DFT results

We ran HSE06@PBE on Mg6S3Te2Se [P31m] (+1% biaxial strain in the (0001) plane) and found that its calculated energy gap is 2.77 eV. When hexagonal KAs4O6I [P6/mmm, No. 191] is calculated with LDA (remark: without LO-TO splitting), the maximum zone-center phonon frequency (no LO-TO splitting) is 760 cm-1. When tetragonal FeCuHgAl [P4mm, No. 99] (under an applied pressure of 8 GPa) is calculated with GGA-PBE, the calculated energy gap is 0.00 eV. We ran LDA on trigonal Hf4Al2CN [P-3m1, No. 164] (biaxially strained by +1.5% in the (0001) plane) and found that its D(E) averaged from about 0.2 eV below to about 0.2 eV above EF is 0.341 states/eV per atom, its strain energy is 6.178 meV atom⁻¹ and its mean biaxial stress (tension positive) is 4.343 GPa. We ran PBE+D3 on trigonal In4TeSe2S [P3m1, No. 156] and found that its volume is 30.9 Å³/atom. We ran LDA on AlMoCo6 [P-6m2] (+1.6% biaxial strain in the (11-20) plane) and found that its D(E) averaged from about 0.2 eV below to about 0.2 eV above EF is 1.359 states/eV per atom, its spin polarisation of the electronic states near the Fermi level is -44.76 % and its maximum site-projected spin moment is 0.946 μB. We ran GGA-PBE on orthorhombic ScSr2TaO6 [Pmm2, No. 25] (+0.5% strain applied along the [100] axis) and found that its volume is 13.7 Å³/atom. When orthorhombic Cs2HgTe2 [Pbam, No. 55] (at the lattice parameters of Cs2HgSe2) is calculated with HSE06@PBE, the calculated direct band gap is 2.565 eV. We ran GGA-PBEsol on hexagonal MnZn3 [P63/mmc, No. 194] (+1% strain applied along the [1-100] axis) and found that its cell length a is 5.390 Å, its unit cell dimension c is 4.257 Å, its crystal density is 7.843 g/cm3, its mean nearest-neighbor separation is 2.623 Å, its min. Mn–1NN distance is 2.620 Å and its longest Mn bond length in the first coordination shell is 2.701 Å. In the lab, unstrained MnZn3 (ε', Ni3Sn type, P63/mmc) shows a = 2.75 Å (hcp subcell, metastable quenched phase). We ran r²SCAN+D3(BJ)-ATM on t-LaNbO4 (under an applied pressure of 9 GPa) and found that its volume is 13.1 Å³/atom. Experimentally, LaNbO4 (C2/c) at ambient pressure has a volume of 13.95 Å³/atom (diffraction). When Bi2FeAlO6 [R3] (+1.2% uniaxial strain along [1-100]) is calculated with GGA-PBE (remark: not the ground state), the unit cell dimension c is 13.88 Å, the crystal density is 8.002 g/cm3, the mean nearest-neighbor separation is 2.001 Å, the min. Bi–1NN distance is 2.259 Å, the longest Bi bond length in the first coordination shell is 2.589 Å and the ⟨ε⊥⟩ is -0.378 %. When Pb5Se3Te2 [C2/m] is calculated with GGA-PBEsol (remark: doubtful: it relaxed to a cell whose proportions differ from the given one's by over 8%), the calculated direct band gap is 0.376 eV.